Simulation summary

Ga5Al3P4As4 (R3m); PBEsol+D3(BJ) (remark: doubtful); mean electron effective mass 0.12 m_e
InHF2 (P4/mmm), -2.4% biaxial strain in the (001) plane, other dimensions held; PBEsol; computed smallest direct gap 2.477 eV
InGaSe3, sheet, +2% uniaxial strain in its plane, at right angles to a shortest lattice vector; PBE; mean distance to the nearest neighbour 2.526 Å; height between the outermost atoms 6.507 Å; shortest distance from Ga to its first shell of neighbours 2.362 Å; longest distance from Ga to its first shell of neighbours 2.573 Å; transverse strain in the plane -0.622 %
Tm4CrSi (P4/mcc); PBE; volume 24 Å³/atom
WMo2ReS8 (P3m1), +2% biaxial strain in the (0001) plane; optB88-vdW (remark: doubtful); spin polarisation near the Fermi level 16.00 %
K2Zn3N2Te (P6/mmm); LDA (remark: doubtful); lattice constant c 5.781 Å
GaAlAsP (Pm), -4.5% uniaxial strain along [010]; GLLB-SC; computed band gap 1.5 eV
SrSbBr (Fmmm); PBE; formation energy -1.2 eV/atom
B3N2P (Imm2), +1.5% shear strain between [001] and [100]; PBE+D3; energy relative to the unstrained cell 1.490 meV/atom; shear stress 4.123 GPa
TiNi2Al (Fm-3m); MACE-MPA-0 (machine-learned potential); formation energy -0.6 eV/atom
GaAlAsSb (R3m); PBEsol; mean electron effective mass 0.08 m_e
Zr5C2N3 (R-3m); PET-MAD-S 1.6 (machine-learned potential); volume 13 Å³/atom
Co2As (P4/nmm); WC; net magnetic moment 0.3 μB/atom
MgSnO2 (P3m1); vdW-DF-cx; volume 16 Å³/atom
Ga3Se2S, freestanding sheet; PBEsol (remark: doubtful); electron affinity 3.6 eV
SrPbTi2O6 (I4mm), -0.75% uniaxial strain along [001]; PBEsol (remark: doubtful); longest distance from Ti to its first shell of neighbours 2.135 Å
Hf3Zr3O2 (C2), +2% biaxial strain in the (001) plane; r2SCAN; density of states within about 0.2 eV of the Fermi level 0.572 states/eV per atom
TiSi2O6 (C2); PBEsol; volume 15 Å³/atom
GaAlS3 (Cm); PBEsol; volume 19 Å³/atom
AgCl (silver(I) chloride) (P63mc); PBE+D3 (remark: doubtful: it relaxed to a cell whose proportions differ from the given one's by over 8%); lowest optical phonon at the zone centre (negative if imaginary) 20.15 cm⁻¹
AgPt (P3m1); MACE-MPA-0 (machine-learned potential); formation energy 0.0 eV/atom
wurtzite CdS (P63mc); optB88-vdW; computed band gap 1.1 eV; vs observed: band gap = 2.4 eV (bulk)
SnGeSi6O16 (C2), -2% biaxial strain in the (010) plane; PBE+D3(BJ); computed smallest direct gap 4.003 eV
Cs2LiMnC6N6 (Fm-3m); PBE; lattice constant a 10.72 Å; density 2.608 g/cm³; mean distance to the nearest neighbour 1.622 Å; shortest distance from N to its first shell of neighbours 1.177 Å; longest distance from N to its first shell of neighbours 1.177 Å; vs observed: a = 10.667 Å (diffraction)
Au3Ag5 (Pm); EAM (force field); shear modulus (Hill average) 32.50 GPa; Young's modulus (Hill average) 89.13 GPa
SrFe2P4O14 (P-1); PBEsol (remark: not the ground state; doubtful); mean electron effective mass 6.64 m_e
Ca2AsH (P-6m2), at 6 GPa; r2SCAN; computed band gap 1.7 eV
Ba6AgIn (P-6m2), at 0.5 GPa; PBE+SOC; density of states within about 0.2 eV of the Fermi level 1.407 states/eV per atom
HgMnSSe (Cm), +4.5% biaxial strain in the (001) plane; PBEsol; largest spin moment on one atom 4.147 μB; energy relative to the unstrained cell 21.88 meV/atom; mean in-plane stress, positive in tension 3.243 GPa
Na2TaO3 (C2/m); r2SCAN; volume 12 Å³/atom
cubic perovskite lead titanium oxide; HSEsol; computed band gap 2.6 eV
InAl4N5 (R-3m), -2.25% biaxial strain in the (0001) plane, other dimensions held; SevenNet-l3i5 (machine-learned potential); energy relative to the unstrained cell 19.54 meV/atom; mean in-plane stress, positive in tension -15.68 GPa